Computed values

[r2SCAN+rVV10] Hf4NbVSe6Te6 (space group P1, #1): magnetic moment = 0.1 μB/atom
[DFT-LDA] Na2ZrSeO6 (space group R-3), -1% biaxial strain in the (0001) plane: calculated minimum direct band gap = 2.171 eV
[optPBE-vdW] CdHg2Se3 (space group F222, #22) (remark: doubtful: it includes the strain energy of another functional's geometry): formation energy = 0.0 eV atom⁻¹
[HSE06+D3] C4H4O2 (space group P2_1, #4), +3% equibiaxial strain in (001): calculated minimum direct band gap = 5.045 eV, E_strain = 0.321 meV per atom, mean in-plane stress σ_∥ (positive = tensile) = 0.417 GPa
[r²SCAN] Li2TlAsS4 (space group I-42m): formation energy = -0.8 eV atom⁻¹
[r2SCAN+D3(BJ)] C2H6Zn (space group P2_1/c, #14), at 1 gigapascals: mean atomic volume = 9 Å³ per atom [observed: C2H6Zn (P21/c) at ambient pressure: volume 10.61 Å³/atom (150 K, diffraction)]
[MACE-MPA-0 (machine-learned potential)] BaTiS3 (space group P4mm): formation energy = -1.6 eV atom⁻¹
[HSE] Zr8Co4SnSb3 (space group Cm) (remark: doubtful: it includes the strain energy of another functional's geometry): formation energy = -0.4 eV atom⁻¹
[r²SCAN] CaAg2GeO4 (space group I222, #23): calculated VBM–CBM gap = 0.0 eV
[GGA-PBEsol] PbCdS2 (space group P3m1, #156): mean atomic volume = 29 Å³ per atom
[vdW-DF-cx] ZrIr6Al (space group P4/mmm, #123), -2% strain applied along the [001] axis: density of electronic states g(E) within roughly 0.2 eV on either side of the Fermi level = 0.816 states/eV per atom
[HSE] FeAgO4 (space group I-4, #82), +0.8% equibiaxial strain in (100): mean atomic volume = 15 Å³ per atom
[BLYP] Rb2BaZn2S4 (space group P1, #1) (remark: doubtful: it includes the strain energy of another functional's geometry): formation energy = -1.3 eV atom⁻¹
[HSE] Ni3Fe3Cu2 (space group Cmmm, #65): magnetic moment = 1.5 μB/atom
[HSE] Ba2BiNbO6 (space group C2/m, #12) (remark: doubtful): directionally averaged hole effective mass (harmonic mean) = 0.390 mₑ
[GGA-PBEsol] CuGeO3 (space group R3c): reflectance at 589 nm = 17.64 %, refractive index at 589 nm = 2.146, imaginary part of the refractive index at 589 nm = 0.725, refractive index at 193 nm = 2.063, imaginary part of the refractive index at 193 nm = 0.617
[HSE06+D3] C7H7FN2S (space group P-1), at 2 GPa: mass density = 1.705 g/cc, average nearest-neighbor distance = 1.157 Å, first-shell ⟨d⟩ at the F site = 1.355 Å
[PET-MAD-S 1.6 (machine-learned potential)] KMg2F5 (space group Immm, #71) (remark: without LO-TO splitting): highest Γ-point phonon frequency = 478 cm-1
[rev-vdW-DF2] AlGeSb (space group P-3m1, #164): density of electronic states g(E) within roughly 0.2 eV on either side of the Fermi level = 0.078 states/eV per atom
[OFR2] Ta7W (space group Cmmm): density of electronic states g(E) within roughly 0.2 eV on either side of the Fermi level = 1.212 states/eV per atom
[PET-OMat-S (machine-learned potential)] La2Co2CSi2 (space group C2/m): formation energy = -0.6 eV atom⁻¹
[OFR2] TaNbCo4Al2 (space group P4/mmm): formation energy = -0.5 eV atom⁻¹
[AM05] RuIr3Co4 (space group C2/m, #12), parallel magnetic moments: max. atomic spin moment m_s = 1.218 Bohr magnetons
[r²SCAN] cubic BaZrO3 (space group Pm-3m, #221), (110) in-plane biaxial strain of -3%, no out-of-plane cell relaxation: calculated minimum direct band gap = 3.893 eV [observed: unstrained BaZrO3 (cubic perovskite, Pm-3m): smallest direct gap 5.3 eV (Gamma-Gamma)]
[PET-OMat-S (machine-learned potential)] Ni3Sb (space group Pm-3m, #221): arithmetic mean of the Voigt and Reuss shear moduli = 63.32 GPa, E_VRH = 168.6 GPa, C11 = 237.2 GPa, C12 = 131.9 GPa, C44 = 71.67 GPa, ν (Hill average) = 0.332
[optB88-vdW] PtNi2Cu2Al5 (space group P4mm, #99): density of electronic states g(E) within roughly 0.2 eV on either side of the Fermi level = 0.305 states/eV per atom
[PET-OMAD-S (machine-learned potential)] Zr3GaN (space group Cmcm, #63), -2% strain applied along the [001] axis: E_strain = 4.585 meV per atom, uniaxial stress (tension positive) = -4.362 GPa
[BEEF-vdW] Ti2SnS3Se3 (space group P3m1): mean atomic volume = 24 Å³ per atom
[TM] NiGaGe2O6 (space group R3), on the lattice of NiGaPb2O6: density of electronic states g(E) within roughly 0.2 eV on either side of the Fermi level = 0.239 states/eV per atom, spin polarization near E_F = -26.10 %, max. atomic spin moment m_s = 1.608 Bohr magnetons
[OFR2] Cs2MoBr5I (space group I4mm, #107), -2.25% equibiaxial strain in (001): magnetic moment = 0.2 μB/atom
[HSE] Ag3TlZrS4 (space group P-43m, #215), +1% equibiaxial strain in (001): mass density = 4.875 g/cc, average nearest-neighbor distance = 2.564 Å, shortest bond length from Ag to its first coordination sphere = 2.641 Å, d_max from Ag to its first coordination shell = 2.656 Å, ε_zz (z normal to the (001) plane) = -0.732 %
[GGA-PBEsol] MnAl (space group P4/mmm, #123), ↑↑↓: average nearest-neighbor distance = 2.579 Å